Simulation summary

* Cd3MgZn2Se5Te in Cm: DFT-r2SCAN calculated direct band gap 1.421 eV
* CdMgTe₆Zn₄ in No. 156: WC calculated direct band gap 1.021 eV
* matlockite-type BaFCl in P4/nmm, on the lattice of BaFBr: DFT-HSE06 calculated direct band gap 6.902 eV
* C₁₈H₁₀Cl₂ in No. 2, at 3 GPa: HSE06+D3 calculated direct band gap 1.599 eV
* CaO₈P₂Pb in No. 15: DFT-PBEsol (remark: doubtful) calculated direct band gap 1.502 eV
* BCl₅GeH₃PSi in No. 11, at 1 GPa: DD-RSH-CAM calculated direct band gap 5.527 eV
* F₆PbRbRh in No. 216, on the lattice of RbBaRhF6: DFT (LDA) calculated direct band gap 1.728 eV
* CuAu-ordered Ga2PAs in P-4m2, +2% biaxial strain in the (001) plane: GW (G0W0@PBE) calculated direct band gap 1.327 eV [observed: GaP0.5As0.5 (alloy, F-43m): smallest direct gap = 2.04 eV (polycrystal, 1e+17 carriers per cm³, 300 K, electroreflectance)]
* ordered In₀.₄Ga₀.₆P₀.₈Sb₀.₂ in No. 160: DFT-HSE06 calculated direct band gap 0.341 eV
* C₁₁H₁₇NO₃ in No. 1, at 4 GPa: DD-RSH-CAM calculated direct band gap 7.497 eV
* Ag₂CaS₂ in No. 164: DFT-r2SCAN calculated direct band gap 1.263 eV
* C₆H₄BrNO₂ in No. 2, at 1.5 GPa: HSE06+D3 calculated direct band gap 4.209 eV, m_h* (harmonic average over directions) 2.632 m0
* CaN₂Zr in No. 166, on the lattice of SrZrN2: BEEF-vdW calculated direct band gap 1.260 eV
* ordered BiSe₁.₇₅S₀.₂₅ in No. 8, -2.4% uniaxial strain along [010], other dimensions held: HSE06+D3(BJ) calculated direct band gap 1.321 eV
* Al₂GeMgO₆ in No. 146, on the lattice of MgAl2SnO6: r2SCANh calculated direct band gap 5.552 eV
* CdH₁₂O₉Te in No. 146, on the lattice of MgH12TeO9: DFT-HSE06 calculated direct band gap 5.950 eV
* CaH₆Si in No. 148: DFT-HSE06 calculated direct band gap 4.467 eV, m_h* (harmonic average over directions) 0.802 m0
* CdF₆Pt in No. 163, on the lattice of ZnPtF6: DFT-HSE06 calculated direct band gap 4.660 eV
* C₃₄H₂₄Te₂ in No. 15: HSE06+D3(BJ) calculated direct band gap 0.986 eV, m_h* (harmonic average over directions) 1.114 m0
* C₅FeO₅ in No. 15, at 1.5 GPa: r2SCAN+rVV10 calculated direct band gap 3.784 eV
* scheelite-type INaO₄ in No. 88, +0.5% biaxial strain in the (001) plane: HSE06@PBE calculated direct band gap 3.982 eV
* O₅SnW in No. 5, +3% uniaxial strain along [010], other dimensions held: evGW@r2SCAN calculated direct band gap 4.695 eV
* B-O₅Ta₂, -4.5% uniaxial strain along [100], other dimensions held: GW (G0W0@r2SCAN) calculated direct band gap 5.181 eV [observed: unstrained O5Ta2 (Amm2): band gap = 4.0 eV (powder, diffuse reflectance)]
* C₅H₈Cl₈V₂O₅ in No. 14, on the lattice of C5H8Cl8Nb2O5: DFT (LDA) calculated direct band gap 1.086 eV